Calculated properties

Formula, Symmetry, Case, Theory, Remark, Result, measured
WTiN2, "P-6m2, No. 187", P-6m2 atomic arrangement with 25% mixed pairs, MS2, -, D(E) averaged from about 0.4 eV below to about 0.4 eV above EF 0.191 states/eV per atom, -
Ga3GdO6, "R3, No. 146", -, DFT-PBE, -, density ρ 6.872 g cm⁻³; average nearest-neighbor distance ⟨dNN⟩ 1.991 Å; unit-cell edge length a 5.275 Å; c-axis lattice parameter 13.91 Å; Gd-site bond length averaged over the 6 nearest neighbours 2.344 Å, -
Al4Cu3NiTi4, "Pm, No. 6", "(001) biaxial strain, ε = +1.5%", DFT-PBE, -, maximum distance from Cu to its first-shell neighbors 2.936 Å; relative change in the (001) interplanar spacing -0.888 %, -
SnGeSeTe, "R3m, No. 160", +3% uniaxial deformation along [0001], HSE06@PBE, -, calculated direct band gap 0.738 eV, -
B2 RuTi, -, "(110) biaxial strain, ε = -1.6%", SevenNet-l3i5 (machine-learned potential), -, strain energy Es 6.922 meV per atom; ⟨σ∥⟩ (tension positive) -4.792 GPa, -
Zr3NiSi4, Pm, -, PET-OMat-S (machine-learned potential), -, average volume per atom 16.6 Å³ per atom, -
diindium monoxide, "Pn-3m, No. 224", -, PBE+D4, -, calculated bandgap energy 0.00 eV, -
ZnCdK2Sb2, "P-6m2, No. 187", -, DFT-PBEsol, "doubtful: the k-mesh, or the interpolation on it, may be too coarse", polycrystalline shear modulus in the Voigt-Reuss-Hill approximation 13.40 GPa; E_Hill 34.05 GPa; single-crystal elastic constant C11 68.16 GPa; single-crystal elastic constant C12 39.56 GPa; Poisson's ratio (Hill) 0.271; polycrystalline longitudinal elastic wave velocity vl 3.156 km/s, -
YSc2In2N5, Imm2, -2% biaxial strain in the (001) plane, DFT (LDA), -, average volume per atom 11.7 Å³ per atom, -
NbHf7C4, "R3m, No. 160", -, DFT-PBEsol, -, D(E) averaged from about 0.4 eV below to about 0.4 eV above EF 0.435 states/eV per atom, -
10H-carborundum, "P3m1, No. 156", +1% uniaxial deformation along [0001], DFT-PBEsol, -, me* 0.48 mₑ, unstrained SiC (phase not stated): electron mass 0.6 m_e
GaIn2P3, "Cc, No. 9", -, SevenNet-0 (machine-learned potential), -, Debye temperature from elastic wave velocities 289.1 K, -
GaAl, Cm, +2.25% shear strain between [001] and [010], PET-MAD-S 1.6 (machine-learned potential), -, strain energy Es 0.418 meV per atom; shearing stress 0.324 GPa, -
scandium orthotantalate, "I-4m2, No. 119", -3% uniaxial deformation along [100], DFT-r2SCAN, -, calculated direct band gap 3.511 eV, -
wurtzite gallium mononitride, -, -, DFT-PBE, -, average volume per atom 11.9 Å³ per atom, volume 11.52 Å³/atom (diffraction)
Ir2Ag3LiO6, "C2/m, No. 12", "-3% strain along [010], no Poisson relaxation", DFT-PBE, -, D(E) averaged from about 0.4 eV below to about 0.4 eV above EF 0.485 states/eV per atom; spin polarisation in the vicinity of the Fermi level -41.15 %; largest local spin magnetic moment μ_spin 0.627 μ_B; strain energy Es 5.111 meV per atom; uniaxial stress (tension positive) -3.685 GPa, -
niobium hemicarbide, "P-3m1, No. 164", -, DFT (LDA), -, average volume per atom 13.6 Å³ per atom, -
Ge4S2SeTe, "Pm, No. 6", "(001) biaxial strain, ε = +3%", rev-vdW-DF2, -, calculated bandgap energy 0.71 eV, -
SnCuO2, "P4mm, No. 99", same cell size and shape as CdSnO2, rev-vdW-DF2, -, D(E) averaged from about 0.2 eV below to about 0.2 eV above EF 0.524 states/eV per atom; avg. Fermi velocity vF 2.697 10⁵ m/s, -
Ti3HfO8, "C222, No. 21", +2.25% uniaxial deformation along [100], GFN1-xTB (tight binding), -, average volume per atom 10.8 Å³ per atom, -
double perovskite MoCoBa2O6, -, -, DFT-PBE, not the ground state, density ρ 6.544 g cm⁻³; average nearest-neighbor distance ⟨dNN⟩ 2.148 Å; unit-cell edge length a 8.110 Å; Co-site bond length averaged over the 6 nearest neighbours 2.107 Å, a = 8.086 Å
germanium(II) selenide, -, "free-standing 2D crystal, both in-plane lattice constants changed by +0.5%", DFT-r2SCAN, doubtful, ionization potential 5.91 eV, -
AlZr4SiC2, "Pm, No. 6", pressurized to 20 GPa, PET-OMAD-S (machine-learned potential), -, average volume per atom 14.2 Å³ per atom, -
montroydite (mercury oxide), "Pnma, No. 62", applied [001]–[100] shear of +2.25%, PBEsol+D3(BJ), -, calculated direct band gap 1.430 eV, -
GaB5N3P3, "Amm2, No. 38", -, r2SCAN+D3(BJ), -, harmonic average of the effective mass of holes over crystal directions 0.223 mₑ, -
Bi2LuO4Cl, "P4/mmm, No. 123", "(001) biaxial strain, ε = -1.5%", DFT-PBE, without LO-TO splitting, highest Γ-point phonon frequency 549 1/cm, -
WTaN2, "P3m1, No. 156", +2% uniaxial deformation along [0001], DFT-r2SCAN, -, unit-cell edge length a 3.024 Å; c-axis lattice parameter 6.296 Å; density ρ 13.08 g cm⁻³; average nearest-neighbor distance ⟨dNN⟩ 1.985 Å; shortest Ta–neighbor distance in the first coordination shell 1.993 Å; maximum distance from Ta to its first-shell neighbors 2.087 Å, -
Zn5MgP, "P4/mmm, No. 123", -, DFT-PBEsol, -, average volume per atom 15.9 Å³ per atom, -
gallium monosulfide, "R-3m, No. 166", "(0001) biaxial strain, ε = +2.4%", PBE+D3(BJ), -, lowest q = 0 optical phonon frequency ν_opt (minus sign if imaginary) 70.37 1/cm, -
SnSiO4, R-3m, -, rigid-ion Morse (force field), -, polycrystalline shear modulus in the Voigt-Reuss-Hill approximation 26.57 GPa; E_Hill 72.72 GPa; single-crystal elastic constant C11 125.4 GPa; single-crystal elastic constant C12 59.48 GPa; single-crystal elastic constant C13 70.16 GPa; single-crystal elastic constant C33 202.3 GPa, -
Ca2TiPbO6, Fm-3m, -, DFT-PBE, -, heat of formation -2.26 eV atom⁻¹, -
HfAl2BaO6, "R32, No. 155", -, DFT-HSE06, -, calculated bandgap energy 4.57 eV, -